Crystal, Space group, expt., Theory, Remark, Highest zone-center phonon frequency [cm⁻¹]
ordered Ba₀.₈Ca₀.₂Te, #166, -, r2SCAN+rVV10, without LO-TO splitting, 188
ordered Ba₀.₅Sr₀.₅WO₄, #119, -, DFT-r2SCAN, without LO-TO splitting, 971
Ba2BiO4, C2, -, DFT-r2SCAN, without LO-TO splitting, 552
InSc₂, #194, -, DFT-r2SCAN, without LO-TO splitting, 232
trigonal Te, #152, "highest zone-centre phonon 140 cm⁻¹ (trigonal, 300 K, Raman scattering)", r2SCAN+rVV10, without LO-TO splitting, 137
MnGeSe3, R-3, -, r2SCAN+rVV10, without LO-TO splitting, 304
Li3RuO4, P2/c, -, DFT-r2SCAN, without LO-TO splitting, 742
Hf3Cu4Ge2, P-62m, -, DFT-r2SCAN, without LO-TO splitting, 250